First-principles data

Task: estimate the r2SCAN result for TiCrC<sub>2</sub> (R-3m).
Answer: heat of formation -0.40 eV per atom

Task: estimate the r2SCAN result for B2 AuZn (Pm-3m) (at 10 GPa).
Answer: V/N 14.7 Å^3/atom
In the lab, AuZn (Pm-3m) at ambient pressure shows a volume of 15.48 Å³/atom (diffraction).

Q: What does PET-OMAD-S (machine-learned potential) give for cubic barium fluoride (Fm-3m) (remark: without LO-TO splitting)?
A: The highest optical phonon frequency at Γ is 236 cm^-1.
Experiment gives it a highest zone-centre phonon of 240.9 cm⁻¹ (fluorite, single crystal, 300 K, Raman spectroscopy).

Task: estimate the PBEsol result for aluminum antimonide.
Answer: unit-cell edge length a 6.154 Å, crystallographic density D<sub>x</sub> 4.238 g cm⁻³, mean nearest-neighbour (NN) spacing 2.665 Å and avg. distance from Sb to its 4 NNs 2.665 Å
Experimentally, it has a = 6.136 Å (sphalerite, 298 K) and a density of 4.26 g/cm³ (300 K).

Task: estimate the PBEsol result for B2 ZrRu (Pm-3m).
Answer: V/N 16.9 Å^3/atom
As measured, it has a volume of 17.16 Å³/atom (diffraction).

Task: estimate the PET-OMAD-S (machine-learned potential) result for boron suboxide (R-3m) (biaxially strained by -1% in the (0001) plane).
Answer: strain energy per atom 3.052 meV/atom and average of the two in-plane principal stresses (tension taken as positive) -6.813 GPa

Task: estimate the PBEsol result for RbN<sub>2</sub> (I4/mmm).
Answer: V/N 20.9 Å^3/atom

Q: What does PET-MAD-S 1.6 (machine-learned potential) give for α-MoB2 (P6/mmm)?
A: The modulus of rigidity (Hill average) is 142.4 GPa, the Young's modulus (Voigt–Reuss–Hill average) is 350.9 GPa, the C<sub>11</sub> is 463.4 GPa, the C<sub>12</sub> is 88.84 GPa, the C<sub>13</sub> is 153.2 GPa and the C<sub>33</sub> is 279.8 GPa.
In the lab, MoB2 (phase not stated) shows a Young's modulus of 569 GPa.

Task: estimate the PBEsol result for rosiaite-type lead metaantimonate (biaxially strained by -1% in the (0001) plane).
Answer: effective mass of electrons 0.39 mₑ

Task: estimate the r2SCAN result for α-hafnium (remark: doubtful).
Answer: average v<sub>F</sub> 4.384 10⁵ m/s

Task: estimate the r2SCAN result for HfZr2N3 (I4/mmm) (remark: without LO-TO splitting).
Answer: highest optical phonon frequency at Γ 509 cm^-1

Q: What does r2SCAN give for cubic zirconium monocarbide?
A: The electron-phonon coupling parameter is 0.192 and the electron mean free path λ (300 K) is 21.11 nm.

Q: What does LDA give for CaAgTeF (P4/nmm)?
A: The incompressibility is 68 GPa.

Task: estimate the PBEsol result for cesium hexafluorogermanate (Fm-3m).
Answer: minimum optical phonon frequency ω<sub>min</sub> at the Γ point (imaginary modes negative) 59.17 cm^-1

Q: What does PBE give for rock-salt CaO (Fm-3m)?
A: The calculated direct band gap is 4.042 eV.
When it is measured, the smallest direct gap is 6.88 eV (NaCl structure, 2 K, at X).

Task: estimate the LDA result for chalcopyrite ZnGeP2 (I-42d).
Answer: calculated direct band gap 1.177 eV
Experiment gives it a smallest direct gap of 2.39 eV (300 K, reflectance spectra).